crystal & symmetry & system & theory & remark & ω$_{max}$(Γ) [cm^-1] & experiment \\
\hline
ordered Cs$_{0.5}$K$_{0.5}$HI$_{2}$ & I422, tetragonal & 0.5 GPa & HSE06 & without LO-TO splitting & 699 & - \\
Sr4S3O & C2/m & - & PET-MAD-S 1.6 (machine-learned potential) & without LO-TO splitting & 317 & - \\
Sb$_{3}$SiTi$_{2}$ & P-4m2, tetragonal & - & PBEsol & without LO-TO splitting & 324 & - \\
CuHfZr$_{2}$ & P4/mmm, tetragonal & +1.6% isotropic strain within the (001) plane & PBEsol & without LO-TO splitting & 181 & - \\
BeCu2BrCl3 & Cm & -1.6% biaxial strain in the (010) plane & HSE06 & without LO-TO splitting & 551 & - \\
Ca2Pd3Si & R-3m & +1% biaxial strain in the (11-20) plane & PET-OMat-S (machine-learned potential) & without LO-TO splitting & 248 & - \\
BaGeSrZn & Amm2, orthorhombic & - & HSE06 & without LO-TO splitting & 165 & - \\
SnS$_{2}$ (tin disulfide) & Fd-3m, cubic & shear strain of +5.4% between the [001] and [110] directions & r2SCAN & without LO-TO splitting & 329 & unstrained SnS2 (P-3m1): highest zone-centre phonon = 339 cm⁻¹ (single crystal, room-temperature far-infrared reflectivity) \\
CuH$_{6}$IrK$_{2}$ & P-3m1, trigonal & +0.5% isotropic strain within the (0001) plane & HSE06 & without LO-TO splitting & 2006 & - \\
LiVPd2 & P4/mmm & - & HSE06 & without LO-TO splitting & 403 & - \\
GeNb$_{2}$O$_{8}$Sr & C2/m, monoclinic & -1% isotropic strain within the (001) plane & HSE06 & without LO-TO splitting & 946 & - \\
CoSi$_{2}$WZr & I-4m2, tetragonal & -3% isotropic strain within the (110) plane & SevenNet-l3i5 (machine-learned potential) & without LO-TO splitting & 547 & - \\
CaScZn4 & Pmmm & -2% biaxial strain in the (001) plane & PET-MAD-S 1.6 (machine-learned potential) & without LO-TO splitting & 242 & - \\
γ-CuTi-type AgTi & - & - & LDA & without LO-TO splitting & 308 & - \\
AuBiPb & F-43m, cubic & in the unit cell of AuSnBi & r2SCAN & without LO-TO splitting & 92 & - \\
ordered Mg$_{0.5}$Zn$_{0.5}$Se & R-3m, rhombohedral & - & HISS & without LO-TO splitting & 279 & - \\
ordered Sn$_{0.3}$Ge$_{0.1}$Si$_{0.6}$ & R3m, rhombohedral & shear strain of +3.38% between the [0001] and [11-20] directions & PBEsol & without LO-TO splitting & 453 & - \\
AlScZr$_{2}$ & P4mm, tetragonal & - & PBEsol & without LO-TO splitting & 277 & - \\
RaSnO3 & Pm-3m & - & r2SCAN & without LO-TO splitting & 556 & - \\
CNSi$_{2}$Ti$_{4}$ & P-3m1, trigonal & - & PBEsol & without LO-TO splitting & 663 & - \\
BiCd$_{2}$O$_{6}$Sc & R3, rhombohedral & - & r2SCAN & without LO-TO splitting & 653 & - \\
PtS$_{2}$SnTe$_{2}$ & P3m1, trigonal & -1% isotropic strain within the (0001) plane & r²SCAN+D3(BJ) & without LO-TO splitting & 315 & - \\
BaK$_{2}$Mo$_{2}$O$_{8}$ & R-3m, rhombohedral & uniaxial ε_[1-100] = +2%, ε$_{⊥}$ = 0 & PBEsol & without LO-TO splitting & 905 & - \\
GaAl3B2As6 & P3m1 & - & PBEsol & without LO-TO splitting & 651 & - \\
ordered Hf$_{0.2}$Zr$_{0.8}$S$_{0.6}$Se$_{1.4}$ & P3m1, trigonal & - & r²SCAN+D3(BJ) & without LO-TO splitting & 325 & - \\
AuTi$_{3}$ & P4/mmm, tetragonal & (001) plane strained biaxially by +2%, remaining dimensions unchanged & r2SCAN & without LO-TO splitting & 257 & - \\
HfNb3AuIn & P1 & - & PBEsol & without LO-TO splitting & 220 & - \\
Mo$_{3}$Rh$_{5}$ & Amm2, orthorhombic & - & PET-MAD-S 1.6 (machine-learned potential) & without LO-TO splitting & 234 & - \\
ordered In$_{0.2}$Al$_{0.8}$Sb$_{0.2}$As$_{0.8}$ & Imm2, orthorhombic & - & r2SCAN & without LO-TO splitting & 373 & - \\
GaPSc$_{2}$ & Cmcm, orthorhombic & - & PET-OMat-S (machine-learned potential) & without LO-TO splitting & 355 & - \\
ordered In$_{0.25}$Ga$_{0.25}$Al$_{0.5}$N & C2/m, monoclinic & - & MACE-MPA-0 (machine-learned potential) & without LO-TO splitting & 660 & - \\
WMoRu6 & P-6m2 & - & PBEsol & without LO-TO splitting & 244 & - \\